PET-OMat-S (machine-learned potential) run on CoAg2Cu in R3m finished: lowest optical phonon at the zone centre (negative if imaginary) = 53.45 cm⁻¹
AM05 run on BaCaRu2O6 in Imm2, on the lattice of BaSrRu2O6 finished: net magnetic moment = 0.34 μB/atom
rev-vdW-DF2 run on In6Sb5N in P31m, -2.4% biaxial strain in the (0001) plane finished: density of states within about 0.4 eV of the Fermi level = 0.121 states/eV per atom
GGA-PBE run on LaYCo4P4 in C2/m, -2% biaxial strain in the (001) plane finished: net magnetic moment = 0.29 μB/atom
GGA-PBEsol run on Li4CuAsF3 in P6/mmm, at 3 GPa finished: volume = 11.8 Å³/atom
GGA-PBE run on MnFeB8 in P2/m, +0.75% shear strain between [100] and [010] finished: mean distance to the nearest neighbour = 1.768 Å, shortest distance from B to its first shell of neighbours = 1.706 Å, longest distance from B to its first shell of neighbours = 2.147 Å
SevenNet-l3i5 (machine-learned potential) run on FeNi3B2 in Fmm2 finished: formation energy = -0.30 eV/atom
PBE+rVV10L run on CdI2-type rhodium ditelluride, +2.4% biaxial strain in the (0001) plane, other dimensions held finished: density of states within about 0.2 eV of the Fermi level = 0.589 states/eV per atom, mean Fermi velocity = 5.750 10⁵ m/s, energy relative to the unstrained cell = 13.25 meV/atom, mean in-plane stress, positive in tension = 3.386 GPa
B3LYP run on Cu2CN2 in I4/mmm, -2.25% biaxial strain in the (100) plane, other dimensions held finished: calculated smallest direct gap = 3.241 eV
MACE-MPA-0 (machine-learned potential) run on ordered InSe0.5S0.5 in Pmn21, -0.8% biaxial strain in the (001) plane finished: energy relative to the unstrained cell = 0.437 meV/atom, mean in-plane stress, positive in tension = -0.333 GPa
GFN1-xTB (tight binding) run on boron nitride (BN) in Fmm2, +2.4% biaxial strain in the (010) plane, other dimensions held finished: energy relative to the unstrained cell = 33.35 meV/atom, mean in-plane stress, positive in tension = 22.60 GPa
MACE-MPA-0 (machine-learned potential) run on sinoite (disilicon dinitride oxide), +2% biaxial strain in the (001) plane finished: volume = 12.6 Å³/atom; vs experiment: unstrained Si2N2O (Cmc21): volume = 11.70 Å³/atom (diffraction)
DFT-LDA run on hexagonal dilithium peroxide finished: mean electronic relative permittivity = 3.206, long-wavelength refractive index (mean over directions) = 1.790, birefringence (extraordinary less ordinary index) = 0.333
r2SCAN+rVV10 run on CsKAgScCl6 in F-43m (remark: doubtful) finished: mean electron effective mass = 2.92 m_e
PBE+D3(BJ) run on tin(II) oxide (SnO) in Pmn21 finished: density = 6.032 g/cm³, mean distance to the nearest neighbour = 2.153 Å; vs experiment: SnO (cubic or tetragonal): density = 6.446 g/cm³
GGA-PBEsol run on PdNiGe2 in Pmn21 finished: lowest optical phonon at the zone centre (negative if imaginary) = 85.14 cm⁻¹
DFT-LDA run on B2PSb in R3m finished: calculated band gap = 0.39 eV
GGA-PBEsol run on monoclinic CoSb2 in P21/c, +2.4% uniaxial strain along [100] finished: lattice constant a = 6.593 Å, lattice constant b = 6.298 Å, lattice constant c = 6.497 Å, density = 8.471 g/cm³, mean distance to the nearest neighbour = 2.508 Å, shortest distance from Co to its first shell of neighbours = 2.483 Å; vs experiment: CoSb2 (P21/c): a = 6.508, b = 6.388, c = 6.543 Å (powder, on the paper's own axes); unstrained CoSb2 (P21/c): density = 8.34 g/cm³ (300 K)
GGA-PBE run on Zn4GeSiO8 in I-4, +1% uniaxial strain along [110] (remark: doubtful) finished: hole mass (harmonic mean over directions) = 3.394 m_e
GW (G₀W₀@PBE) run on SnSi3C4 in P3m1 finished: calculated smallest direct gap = 3.410 eV
PBE+D3 run on magnesium silicon arsenide (MgSiAs2) in Pna21 (remark: doubtful: it includes the strain energy of another functional's geometry) finished: formation energy = -0.34 eV/atom
GGA-PBEsol run on Hf5CN4 in R-3m, +1% biaxial strain in the (0001) plane finished: lattice constant a = 3.229 Å, lattice constant c = 38.72 Å, density = 13.69 g/cm³, mean distance to the nearest neighbour = 2.257 Å, shortest distance from N to its first shell of neighbours = 2.251 Å, longest distance from N to its first shell of neighbours = 2.302 Å
GGA-PBEsol run on BaK2S2 in P-3m1, +1% uniaxial strain along [11-20], other dimensions held finished: mean electron effective mass = 0.32 m_e
GGA-PBEsol run on MoSb in P63/mmc (remark: doubtful) finished: volume = 20.9 Å³/atom
GGA-PBEsol run on TiNiSi4 in R-3m, -4.5% uniaxial strain along [1-100] finished: volume = 14.2 Å³/atom
GLLB-SC run on Zn3SSeTe in P3m1, +1.5% biaxial strain in the (0001) plane, other dimensions held finished: mean electron effective mass = 0.12 m_e
AM05 run on YCrO3 in Pnma, spins alternating (001) planes (remark: doubtful: it includes the strain energy of another functional's geometry) finished: energy relative to the ferromagnetic start = -35.40 meV per Cr atom
r²SCAN run on Pb2TiMoO6 in I4/m finished: density of states within about 0.2 eV of the Fermi level = 0.399 states/eV per atom
GGA-PBEsol run on NaLi2H3 in P-3m1, +2% uniaxial strain along [11-20] finished: mean transverse strain = -0.252 %
r2SCAN+D3(BJ) run on butter of arsenic (AsCl3) in R-3, at 1 GPa (remark: doubtful) finished: mean electron effective mass = 1.52 m_e
GGA-PBEsol run on RuCrCN in P63mc finished: density of states within about 0.2 eV of the Fermi level = 0.670 states/eV per atom
PET-MAD-S 1.6 (machine-learned potential) run on GaAl3As4 in P-3m1, -1.2% biaxial strain in the (11-20) plane finished: energy relative to the unstrained cell = 2.020 meV/atom, mean in-plane stress, positive in tension = -1.574 GPa